Computed values

Within r2SCAN meta-GGA, BaRh2B2 (I4/mmm) is found to have a V/N of 17.5 Å³ per atom. Experiment gives it a volume of 17.24 Å³/atom (diffraction).

cubic Bi1 Li2 Na1 (Fm-3m) was studied in r²SCAN+rVV10, where its V/N equals 20.8 Å³ per atom.